La$_3$LuSe$_6$ [Pnnm, orthorhombic] by vdW-DF-cx => lattice constant a 14.579 Å, lattice constant b 17.507 Å, lattice constant c 4.142 Å; vs experiment: a = 14.62, b = 17.574, c = 4.154 Å (193 K, diffraction, on the paper's own axes)